DFT results

| Crystal | Symmetry | Method | Computed E_gap [eV] | observed |
|---|---|---|---|---|
| Nb2Mo3Te10 | C2/m, #12 | HSE06 | 0.00 | - |
| Li3TaSe4 | C2/c, #15 | HSE06 | 1.74 | - |
| RbHfAsSe | P21/m, #11 | HSE06 | 0.89 | - |
| Bi2Te3 | P63mc, #186 | HSE06 | 0.98 | Bi2Te3 (rhombohedral tetradymite, R-3m): band gap = 0.15 eV (spectroscopy) |
| GaAl5O9 | C2/m, #12 | HSE06 | 5.71 | - |
| Tl2Si2O7 | C2/m, #12 | HSE06 | 2.68 | - |
| Li2Ba2SrCaSi2N6 | C2/c | HSE06 | 2.74 | - |
| BiO(AsO4) | C2/c, #15 | r2SCAN+rVV10 | 1.42 | - |
| Au17Al18S36Br | P-6m2, #187 | B3LYP | 3.23 | - |
| Sr2Zr3O8 | C2/m | r2SCAN | 4.43 | - |
| Hg11O4I2BrCl | P1 | HSE06 | 2.05 | - |
| Rb2LuScO4 | Pmma, #51 | HSE06 | 5.09 | - |
| Mg5InRhSn11O30 | Cm, #8 | HSE06 | 2.05 | - |
| Mg9Ni6Ga4O21 | Cm, #8 | HSE06 | 3.94 | - |
| Ca2Ta2O7 | Fd-3m | PBE0 | 4.61 | - |
| Ba23Sr6NiO30 | P1, #1 | PBE0 | 4.37 | - |
| Y2MgTe4 | Fd-3m | DD-r2SCANH with spin-orbit coupling | 1.43 | - |
| Ge4TeSe3 | R3m | HSE06 | 0.37 | - |
| Y4Pt2N | Pbam, #55 | r2SCAN | 0.00 | - |
| Ac3Si6N11 | P4bm, #100 | r2SCAN | 3.90 | - |
| Be2TiO4 | R-3, #148 | DD-r2SCANH | 6.98 | - |
| Ag4(SO4)Te | P213, #198 | DD-RSH-CAM with spin-orbit coupling | 2.24 | - |
| Rb2Te3 | Cmc21, #36 | r2SCAN+rVV10 | 0.75 | - |
| Tl2WO4 | P-3m1, #164 | HSE06 | 4.02 | - |